{"formula": "Ge2TeSe", "sg": "R-3m", "xc": "DFT-r2SCAN", "volumetric elastic modulus [GPa]": 57, "experimental value": "Ge2TeSe (alloy, R3m): bulk modulus = 43 GPa (synchrotron powder XRD in a diamond anvil cell)"}
{"formula": "CoPd", "sg": "Cmcm", "xc": "DFT-r2SCAN", "volumetric elastic modulus [GPa]": 191}
{"formula": "MnHf(SO4)3", "sg": "R3c", "xc": "r²SCAN+U", "volumetric elastic modulus [GPa]": 61}
{"formula": "CuVO3", "sg": "Im-3", "xc": "DFT-r2SCAN", "volumetric elastic modulus [GPa]": 242}